{"formula": "trigonal Ca1 Mn3 Te4", "sg": "No. 164", "xc": "DFT (LDA)", "remark": "not the ground state", "theoretical band gap [eV]": 0.00}
{"formula": "tetragonal Ba2 Hf3 O9 Pb1", "sg": "No. 123", "xc": "SevenNet-0 (machine-learned potential)", "energy of formation [eV per atom]": -3.14}
{"formula": "molybdenum disulfide", "case": "2D sheet, +0.5% uniaxial strain along a shortest lattice vector", "xc": "DFT (PBE)", "theoretical smallest direct gap [eV]": 1.664}
{"formula": "cubic Hf1 O6 Sn2 Ti1", "sg": "No. 225", "xc": "SevenNet-0 (machine-learned potential)", "energy of formation [eV per atom]": -2.34}
{"formula": "trigonal Al4 S2 Se1 Te1", "sg": "No. 156", "case": "+1.5% biaxial strain in the (0001) plane, other dimensions held", "xc": "hybrid DFT (HSE06)", "remark": "doubtful: it includes the strain energy of another functional's geometry", "energy relative to the unstrained cell [meV/atom]": -5.525}
{"formula": "ScGe2InTe5", "sg": "P3m1", "case": "+1% biaxial strain in the (0001) plane", "xc": "DFT (LDA)", "density of states at the Fermi level [states/eV per atom]": 0.111}
{"formula": "trigonal Ir1 Ru2", "sg": "No. 164", "xc": "vdW-DF-cx", "remark": "doubtful: it includes the strain energy of another functional's geometry", "energy of formation [eV per atom]": 0.03}
{"formula": "GaAlN2", "sg": "P3m1", "xc": "PBE0@PBE", "theoretical band gap [eV]": 4.38}
{"formula": "tetragonal ordered AlP0.2As0.8", "sg": "No. 119", "xc": "GFN1-xTB (tight binding)", "elastic constant C44 [GPa]": 39.88, "Poisson's ratio (Hill average)": 0.310, "Vickers hardness (empirical estimate) [GPa]": 4.463, "longitudinal speed of sound in a polycrystal [km/s]": 5.472, "transverse speed of sound in a polycrystal [km/s]": 2.873, "elastic Debye temperature [K]": 343.5}
{"formula": "monoclinic Al1 Ga1 In2 N4", "sg": "No. 8", "xc": "DFT (PBE)", "mean electron mass [electron masses]": 0.11}
{"formula": "monoclinic As4 Cd2 K1 Rb1 Y2", "sg": "No. 8", "case": "+1.5% biaxial strain in the (001) plane", "xc": "DFT (PBEsol)", "lattice constant a [Å]": 15.20, "lattice constant b [Å]": 4.188, "lattice constant c [Å]": 8.437, "density [g/cm³]": 5.114, "mean distance to the nearest neighbour [Å]": 2.875, "shortest distance from Rb to its first shell of neighbours [Å]": 3.337}
{"formula": "rhombohedral Bi1 Li1 Se3", "sg": "No. 167", "xc": "RPBE+D3", "volume [Å³ per atom]": 25.1}
{"formula": "AuLiSe", "sg": "P4/mmm", "xc": "PET-OMAD-S (machine-learned potential)", "remark": "without LO-TO splitting", "top optical phonon [cm⁻¹]": 319}
{"formula": "hexagonal Bi1 Pd1", "sg": "No. 194", "case": "+0.8% uniaxial strain along [1-100]", "xc": "DFT (PBEsol)", "mean transverse strain [%]": -0.334}
{"formula": "tetragonal SRO", "sg": "No. 140", "case": "+1% uniaxial strain along [110]", "xc": "DFT (PBE)", "net moment [μB per atom]": 0.38, "measured": "unstrained SrRuO3 (orthorhombic perovskite, Pnma): saturation moment per atom = 0.32 μB (single crystal, magnetization)"}
{"formula": "cubic spinel nickel cobaltite", "xc": "DFT (PBEsol)", "theoretical band gap [eV]": 0.00}